Simulation summary

FeCuC5N6O (I4mm), +1.6% biaxial strain in the (110) plane, other dimensions held by HSE06 -> maximum local spin moment 0.780 Bohr magnetons, ΔE vs. the undeformed cell 2.225 meV/atom, mean in-plane stress σ∥ (positive = tensile) 1.337 GPa
RbFeO6I (P312) by revPBE0 -> maximum local spin moment 1.957 Bohr magnetons
NaUO3 (#221) by PBEsol (remark: doubtful) -> maximum local spin moment 0.826 Bohr magnetons [lab value: NaUO3 (Pnma): ordered moment 0.2 μB (for U, low-temperature neutron powder diffraction)]
KRbU2O6 (#225) by PBEsol+SOC -> maximum local spin moment 0.816 Bohr magnetons, magnitude of the largest atomic orbital magnetic moment 0.916 Bohr magnetons
Ta3Cr3C2N4 (#156) by HSE12s -> maximum local spin moment 2.737 Bohr magnetons
CaMnSb2 (#129), +3% biaxial strain in the (001) plane, other dimensions held by PBEsol -> maximum local spin moment 3.541 Bohr magnetons, ΔE vs. the undeformed cell 17.16 meV/atom, mean in-plane stress σ∥ (positive = tensile) 3.583 GPa
Ba2LaRuO6 (#148) by PBE0 -> maximum local spin moment 1.679 Bohr magnetons [lab value: Ba2LaRuO6 (P-1): ordered moment 1.96 μB (powder, for Ru, neutron diffraction)]
MgV2S4 (#227), spins parallel by r²SCAN -> maximum local spin moment 1.924 Bohr magnetons